Calculations on HfSiO4 (Ima2) with DFT (PBE) yield a formation energy of -3.02 eV per atom. Measurements on HfSiO4 (I41/amd) find a formation enthalpy of -2050 kJ/mol (powder, 298 K, drop solution calorimetry). With DFT (PBE), we obtain for HfSSe (P6₃mc) (remark: doubtful) a D(E) averaged from about 0.2 eV below to about 0.2 eV above EF of 0.099 states/eV per atom. Calculations on NiAl7 (C2/m) (-2.25% biaxial strain in the (001) plane, other dimensions held) with r2SCAN meta-GGA yield an energy relative to the unstrained structure of 12.56 meV/atom and an average in-plane stress (tensile positive) of -6.502 GPa. With LAK, we obtain for rhombohedral BTO a mean atomic volume of 13.5 Å3/atom. In the lab, it shows a volume of 12.84 Å³/atom (diffraction). Calculations on CdI2-type magnesium iodide with r2SCAN+D3(BJ) yield a Voigt–Reuss–Hill shear modulus of 10.51 GPa, a Hill-averaged Young's modulus of 26.13 GPa, an elastic stiffness coefficient c11 of 50.08 GPa, an elastic stiffness coefficient c12 of 13.64 GPa and an elastic stiffness coefficient c13 of 5.27 GPa. Calculations on MoO₈P₂ (Pnnm) with PET-OMat-S (machine-learned potential) yield a lowest ω_opt(Γ) (< 0 if imaginary) of 62.45 cm⁻¹. Calculations on SrPbTi2O6 (P4/mmm) (+2.25% biaxial strain in the (001) plane) with DFT (PBEsol) (remark: without LO-TO splitting) yield a maximum zone-center phonon frequency (no LO-TO splitting) of 755 cm⁻¹. With optB88-vdW, we obtain for CdI2-type hafnium diselenide ((0001)-plane biaxial strain: -0.8%) a mean atomic volume of 25.1 Å3/atom. With WC, we obtain for IrPdSi₂ (Pmm2) a D(E) averaged from about 0.2 eV below to about 0.2 eV above EF of 0.289 states/eV per atom and a Fermi velocity averaged over the Fermi surface of 5.636 10⁵ m/s. With RPBE, we obtain for AlCu₆Ir (R3̄m) ((0001)-plane biaxial strain: -3%) a calculated electronic band gap of 0.00 eV. Calculations on AsBiFe₂K (I4mm) ((100) plane strained biaxially by +2.25%, remaining dimensions unchanged) with DFT (PBEsol) yield an avg. NN distance rNN of 2.621 angstrom, a shortest Fe–neighbor distance in the first coordination shell of 2.373 angstrom and a largest Fe–ligand distance in the first coordination shell of 2.689 angstrom. Calculations on a sheet of InTe (on the lattice of InSe) with PBE0@PBE yield an ionisation energy of 5.73 eV.